First-principles data

LDA gives InN5Sc2Y2 (100) [C2/m] (19.1 Å film) a calculated bandgap energy of 0.00 eV. PBEsol gives Ge substituting for As (site 1 of 5) in In6As5Sb [P3m1] (1 in 15) a substitution energy E_sub of 1.04 eV. PBE predicts that the (10-10) surface of ZrTi2N3 [P-3m1] (8.0 Å film) has a surface energy σ of 2.52 J/m^2. SevenNet-0 (machine-learned potential) predicts that ordered GaP0.8Sb0.2 [I-4m2] has an elastic modulus C44 of 27.48 GPa. PBEsol predicts that CGeSiSn (11-20) [R3m] (7.5 Å film) has a mean nearest-neighbour (NN) spacing of 2.052 Å, a geometric slab thickness excluding atomic radii of 6.772 Å and a shortest interatomic distance of 1.793 Å. RPBE predicts that Te substituting for Cl in a sheet of Cl2Pb (7.14% Te) (remark: doubtful) has a WF of 6.40 eV. PBEsol predicts that In4Ga2P3SbAs2 [Cm] has a mean atomic volume of 25.8 Å^3/atom. PBE gives CoFeNi [Imm2] a net spin moment of 1.62 μB/atom. In experiments on Fe0.3333Co0.3333Ni0.3333 (alloy, Fm-3m), the saturation moment per atom is 1.7 μB (5 K, SQUID magnetometry).